DFT results

PbMnBr2I2 (space group C2/m), on the lattice of PbCdBr2I2; MACE-MPA-0+D3(BJ) (machine-learned potential) (remark: without LO-TO splitting); top optical phonon: 157 cm⁻¹
Ga2AlP2As (space group P-3m1); GGA-PBEsol (remark: without LO-TO splitting); top optical phonon: 275 cm⁻¹
K2LiAs (space group R3m); HSEsol (remark: without LO-TO splitting); top optical phonon: 286 cm⁻¹
Ce2N2Te (space group P-3m1); GGA-PBEsol (remark: without LO-TO splitting); top optical phonon: 446 cm⁻¹
YMn2Ga2 (space group I4/mmm); GGA-PBEsol (remark: not the ground state; without LO-TO splitting); top optical phonon: 268 cm⁻¹
OsPdP (space group F-43m), on the lattice of OsPdAs; PET-OMat-S (machine-learned potential) (remark: without LO-TO splitting); top optical phonon: 246 cm⁻¹
hexagonal Gd2O3 (space group P-3m1), +3.38% shear strain between [1-100] and [0001]; rigid-ion Morse (force field) (remark: without LO-TO splitting); top optical phonon: 504 cm⁻¹ [expt.: unstrained Gd2O3 (Ia-3): highest zone-centre phonon 569 cm⁻¹ (powder, Raman)]
HgZn3S2Se2 (space group Pm), +3% uniaxial strain along [100]; HSE (remark: without LO-TO splitting); top optical phonon: 309 cm⁻¹
In4AsBi3 (space group P-43m); SevenNet-0 (machine-learned potential) (remark: without LO-TO splitting); top optical phonon: 175 cm⁻¹
Lu2Al2GaN5 (space group R-3m); SevenNet-l3i5 (machine-learned potential) (remark: without LO-TO splitting); top optical phonon: 769 cm⁻¹
AuGeAs2 (space group C2/m), +1.5% biaxial strain in the (010) plane, other dimensions held; PET-OMat-S (machine-learned potential) (remark: without LO-TO splitting); top optical phonon: 234 cm⁻¹
NbAuLi (space group Cmme), at 6 GPa; GGA-PBEsol (remark: without LO-TO splitting); top optical phonon: 463 cm⁻¹